First-principles data

Task: estimate the PBEsol result for orthorhombic La$_2$O$_5$Ti (+1% biaxial strain in the (001) plane).
Answer: calculated VBM–CBM gap 3.42 eV

Task: estimate the PET-OMat-S (machine-learned potential) result for AgNaClBr (P3m1).
Answer: G$_{VRH}$ 3.22 GPa, polycrystalline Young's modulus (Hill) 9.16 GPa, C$_{11}$ 26.08 GPa, C$_{12}$ 19.60 GPa, C$_{13}$ 16.94 GPa and C$_{33}$ 23.74 GPa

Q: What does GW (G0W0@PBEsol) give for S$_2$SeZn$_3$ (P3m1) (+2.4% biaxial strain in the (11-20) plane, other dimensions held)?
A: The calculated direct band gap is 1.962 eV.

Task: estimate the PBE result for LuO$_7$Si$_2$Y (C2) (-0.8% biaxial strain in the (001) plane).
Answer: calculated direct band gap 4.825 eV

Q: What does PBE+D3(BJ) give for HfPtS$_2$Se$_2$ (P2/m) (remark: doubtful: the gap is so narrow that the bands may be inverted)?
A: The conduction-band effective mass is 0.26 m_e.

Task: estimate the PBE+U result for Gd$_4$Ge$_5$Ir$_9$ (R$\bar{3}$m).
Answer: lattice parameter a 5.598 angstrom and lattice parameter c 35.43 angstrom

Q: What does GFN1-xTB (tight binding) give for zincblende Si$_{0.5}$Ge$_{0.5}$ (F$\bar{4}$3m) (+1.6% biaxial strain in the (001) plane, other dimensions held)?
A: The elastic strain energy is 6.047 meV atom⁻¹ and the average in-plane stress (σ$_{xx}$ + σ$_{yy}$)/2 (tensile > 0) is 2.490 GPa.

Task: estimate the optB88-vdW result for GaInSe$_2$Te (Cm).
Answer: E$_{form}$ -0.39 eV atom⁻¹

Q: What does r2SCAN give for a two-dimensional crystal of ordered Sn$_{0.5}$Ge$_{0.5}$O (-1.2% uniaxial strain along a shortest lattice vector)?
A: The conduction band minimum below the vacuum level is 2.42 eV.

Q: What does r2SCAN give for Al$_4$CdO$_7$ (C2/c) (+2.4% uniaxial strain along [100], other dimensions held)?
A: The elastic strain energy is 4.005 meV atom⁻¹ and the longitudinal stress in uniaxial tension (+) or compression (−) is 4.742 GPa.

Task: estimate the PET-OMat-S (machine-learned potential) result for cubic perovskite rubidium lead trichloride (at 1 GPa).
Answer: volume per atom 35.7 Å³ per atom

Task: estimate the SevenNet-0 (machine-learned potential) result for β-MnNi.
Answer: volume per atom 12.4 Å³ per atom
In the lab, it shows a volume of 13.23 Å³/atom (diffraction).

Q: What does MACE-MPA-0 (machine-learned potential) give for GaLi$_3$ (Fm$\bar{3}$m) (on the lattice of Li3Ag)?
A: The G$_{VRH}$ is 14.00 GPa, the polycrystalline Young's modulus (Hill) is 33.76 GPa, the C$_{11}$ is 26.75 GPa, the C$_{12}$ is 15.34 GPa, the C$_{44}$ is 25.12 GPa and the ν$_{VRH}$ is 0.206.

Q: What does PBEsol give for rock-salt NbC (Fm-3m) (remark: without LO-TO splitting)?
A: The highest Γ-point phonon frequency is 544 cm-1.
Experimentally, it has a zone-centre TO phonon of 17 THz (zone-centre optical mode, TO and LO not distinguished).

Task: estimate the SevenNet-l3i5 (machine-learned potential) result for CoMnNi$_3$Pd$_3$ (P$\bar{4}$m2) (remark: without LO-TO splitting).
Answer: highest Γ-point phonon frequency 262 cm-1

Task: estimate the HSE06@PBE result for cristobalite-like germanium diselenide (I$\bar{4}$2d).
Answer: calculated direct band gap 2.303 eV
Measurements on GeSe2 (P21/c) find a band gap of 2.74 eV (at an unstated temperature).

Task: estimate the PBEsol result for CoNbSi (P$\bar{6}$2m) (+1.12% shear strain between [0001] and [1-100]).
Answer: mean density of states in a window of roughly ±0.2 eV centred on E$_F$ 0.850 states/eV per atom, elastic strain energy 0.776 meV atom⁻¹ and shear stress component 1.713 GPa

Q: What does LDA give for CaPdO2 (P4/mmm)?
A: The volume per atom is 12.1 Å³ per atom.

Task: estimate the PET-OMat-S (machine-learned potential) result for CuNiSe$_2$ (P3m1) (remark: without LO-TO splitting).
Answer: highest Γ-point phonon frequency 244 cm-1

Q: What does PBE give for ω-tantalum (P6/mmm)?
A: The volume per atom is 18.7 Å³ per atom.
Experimentally, Ta (P-421m) has a volume of 18.44 Å³/atom (295 K, diffraction).

Q: What does PET-OMat-S (machine-learned potential) give for CGePb$_2$ (P3m1)?
A: The lowest optical phonon frequency at Γ (imaginary shown as negative) is 38.54 cm-1.

Task: estimate the MACE-MPA-0 (machine-learned potential) result for GeMg$_2$O$_6$Sn (R3) (-0.5% biaxial strain in the (0001) plane).
Answer: volume per atom 10.8 Å³ per atom

Task: estimate the PBE result for EuSiSb2 (P3m1).
Answer: average band velocity magnitude at E$_F$ 2.864 10⁵ m/s and largest local spin magnetic moment μ$_{spin}$ 6.906 μB

Task: estimate the PBEsol result for CsO (Immm) (+1% biaxial strain in the (100) plane).
Answer: maximum first-shell Cs–neighbour separation r$_{max}$ 3.119 angstrom and out-of-plane strain ε$_⊥$ for the (100) orientation -0.828 %